First-principles data

Calculations on the Hf4C3N (11-20) surface (R-3m, #166) (8.1 Å film) with DFT-PBE yield a computed band gap of 0.00 eV.

Calculations on a (11-20) film of ZnSiPAs (about 8 Å thick (on the ordered crystal's own axes)) with DFT-PBE yield an ionisation energy of 4.96 eV.

With PBEsol+D3(BJ), we obtain for Te_I in SbSI (Pnma, #62) (12.5% Te) (remark: doubtful: the moment doesn't fit the electron count, so bands are partly filled on this k-mesh) a M_tot per cell of 0.766 Bohr magnetons and a largest atomic spin magnetic moment of 0.382 Bohr magnetons.

With DFT-PBEsol, we obtain for AlB3Sb4 (P-43m, #215) an average volume per atom of 20.7 Å³/atom.

Calculations on a two-dimensional crystal of AsSbSeTe2 (R3m, #160) (2 layers) with PBE+D3(BJ) yield an E_vac − E_CBM of 4.20 eV.

Calculations on SnPt2Se6 (R-3, #148) with DFT (LDA) yield a mean density of states in a window of roughly ±0.4 eV centred on EF of 0.195 states/eV per atom.

Calculations on CdHfO3 (R3c, #161) with DFT (LDA) yield a computed band gap of 2.57 eV.

With DFT-PBE, we obtain for the InGaAlAs3 (11-20) surface (P3m1, #156) (6.2 Å film) an ionisation energy of 5.12 eV.

With DFT-r2SCAN, we obtain for the Ag2O3 (010) surface (Fdd2, #43) (12.9 Å film) an ionisation energy of 6.80 eV.

With DFT-PBEsol, we obtain for Sc2AlN3 (C2/m, #12) an a-axis lattice constant of 15.95 angstrom, a lattice constant b of 3.074 angstrom, a c-axis length of 5.355 angstrom, a density ρ of 4.255 g/cc, a mean nearest-neighbor separation of 2.128 angstrom and a lattice parameter β (conventional cell) of 109.2 degrees.

Calculations on the CoNiSi4 (11-20) surface (R-3m, #166) (3.8 Å film) with revPBE (remark: doubtful: it includes the strain energy of another functional's geometry) yield a specific surface energy of 1.39 J/m2.

Calculations on V_O (q = 0) in NiP2O6 (P-31m, #162) (27-atom cell) with DFT-r2SCAN (remark: not the ground state) yield a M_tot per cell of 6 Bohr magnetons and a largest atomic spin magnetic moment of 1.729 Bohr magnetons.

Calculations on a two-dimensional crystal of CrGaS2Br2 (Pmm2, #25) (2 layers) with DFT-HSE06 yield a total magnetic moment per atom of 0.50 μ_B/atom.

Calculations on Pd4Ni2Ge3 (Amm2, #38) with DFT-r2SCAN yield an E_form of -0.44 eV atom⁻¹.

With DFT-PBE, we obtain for ordered WGe0.5Si0.5 (P-6m2, #187) a mean density of states in a window of roughly ±0.2 eV centred on EF of 0.322 states/eV per atom and a ⟨vF⟩ of 4.728 10⁵ m/s.

Calculations on the LaTiAl4 (11-20) surface (P6/mmm, #191) (6.7 Å film) with PET-OMAD-S (machine-learned potential) yield a specific surface energy of 1.01 J/m2.

With DFT-r2SCAN, we obtain for the ordered Cd0.5Hg0.5S (11-20) surface (P3m1, #156) (8.4 Å film) an ionisation energy of 6.19 eV.

Calculations on the (100) surface of Mg2SnSiN4 (I-4) (7.1 Å film) with DFT (LDA) (remark: doubtful: it includes the strain energy of another functional's geometry) yield a specific surface energy of 3.18 J/m2.

With DFT-PBE, we obtain for HP3-SiS2 an a-axis lattice constant of 5.641 angstrom and a c-axis length of 8.727 angstrom. In the lab, it shows a = 5.42, c = 8.718 Å (diffraction).

Calculations on F_i (q = 0) in ordered Rb0.5K0.5AlF4 (Cmmm, #65) (24-atom cell, from the pure elements) with SevenNet-l3i5 (machine-learned potential) yield an E_f of 0.78 eV.

With SevenNet-l3i5 (machine-learned potential), we obtain for rutile SnO2 an average volume per atom of 12.6 Å³/atom. Experimentally, it has a volume of 11.91 Å³/atom (diffraction).

With SevenNet-0 (machine-learned potential), we obtain for MnCu5 (P2/m) a bulk modulus K of 108 GPa.

Calculations on the PtNiAl3 (11-20) surface (P3m1, #156) (4.1 Å film) with r2SCAN+rVV10 yield a specific surface energy of 1.89 J/m2.

With DFT-HSE06, we obtain for P_S in ordered MoS0.5Te1.5 (P-3m1, #164) (16.7% P) (remark: doubtful) a M_tot per cell of 0.500 Bohr magnetons and a largest atomic spin magnetic moment of 0.114 Bohr magnetons.